| compound | space group | case | theory | result | measured |
|---|---|---|---|---|---|
| orthorhombic CuTa2O6 | Imm2, No. 44 | - | HSE06 | theoretical widest gap near the Fermi level 3.151 eV; theoretical gap between filled and empty levels 3.151 eV; largest spin moment on one atom 0.754 μB | CuTa2O6 (phase not stated): band gap 2.4 eV |
| tetragonal MgZn3S4 | I-42m, No. 121 | Au_Mg defect, site fraction 1/4 | r2SCAN-L | theoretical widest gap near the Fermi level 1.974 eV; theoretical gap between filled and empty levels 0.000 eV | Zn0.75Mg0.25S (alloy, P63mc): band gap 3.95 eV (film, 300 K, optical transmission) |
| tetragonal KMgCl3 | P4/mbm, No. 127 | V_K (q = 0) defect, 40-site supercell | PBEsol | theoretical widest gap near the Fermi level 4.564 eV; theoretical gap between filled and empty levels 0.000 eV | - |
| triclinic Sb2STe2 | P-1, No. 2 | S_Sb (q = 0) defect (next to 2 S and 4 Te), 30-site supercell | HSE06+D3(BJ) | theoretical widest gap near the Fermi level 0.512 eV; theoretical gap between filled and empty levels 0.000 eV | - |
| Ga8TeSe3S4 | Pm | Br substituting for S (site 1 of 4), 1 in 8 | N12 | theoretical widest gap near the Fermi level 0.372 eV; theoretical gap between filled and empty levels 0.000 eV | - |
| tetragonal K2FeGeTe4 | I-42m, No. 121 | - | HSE06 | theoretical widest gap near the Fermi level 0.378 eV; theoretical gap between filled and empty levels 0.378 eV; largest spin moment on one atom 3.574 μB | - |
| M-YTaO4 | C2/c | Nb substituting for Y, 1 in 4 | LDA | theoretical widest gap near the Fermi level 3.027 eV; theoretical gap between filled and empty levels 0.085 eV | undoped YTaO4 (C2/c): band gap 5.0 eV (transmittance) |
| M-type LuTaO4 | C2/c | - | DD-RSH-CAM | theoretical widest gap near the Fermi level 6.938 eV; theoretical gap between filled and empty levels 6.938 eV | - |
| orthorhombic ZnSnPSb | I212121, No. 24 | Pb_Sn defect, site fraction 1/8 | HSE06 | theoretical widest gap near the Fermi level 0.334 eV; theoretical gap between filled and empty levels 0.334 eV | - |
| cubic RaSrHfSnO6 | F-43m, No. 216 | - | HSE06 | theoretical widest gap near the Fermi level 5.561 eV; theoretical gap between filled and empty levels 5.561 eV | - |
| galena (PbS) | - | Ni_Pb defect, site fraction 1/16 | r2SCAN50 | theoretical widest gap near the Fermi level 3.069 eV; theoretical gap between filled and empty levels 3.069 eV; net spin moment of the cell 2 μB; largest spin moment on one atom 1.801 μB | undoped PbS (Fm-3m): band gap 0.41 eV (bulk) |
| tetragonal Na3TaS4 | I-42m, No. 121 | - | DD-RSH-CAM | theoretical widest gap near the Fermi level 5.135 eV; theoretical gap between filled and empty levels 5.135 eV | - |
| Ba2BiTaO6 | R-3 | - | SOGGA11-X | theoretical widest gap near the Fermi level 5.512 eV; theoretical gap between filled and empty levels 5.512 eV | Ba2BiTaO6 (R-3): band gap 3.2 eV (film, 40 nm, optical absorption) |
| trigonal Mg5ZnO6 | P-3m1, No. 164 | In_Zn defect, site fraction 1/4 | r2SCAN+D3(BJ)-ATM | theoretical widest gap near the Fermi level 3.659 eV; theoretical gap between filled and empty levels 0.000 eV | - |
| rhombohedral MgIn2SnO6 | R3, No. 146 | - | GW (G₀W₀@r2SCAN) | theoretical widest gap near the Fermi level 3.466 eV; theoretical gap between filled and empty levels 3.466 eV | - |
| monoclinic Mg2HgZnTe4 | Pm, No. 6 | - | MS2 | theoretical widest gap near the Fermi level 0.842 eV; theoretical gap between filled and empty levels 0.842 eV | - |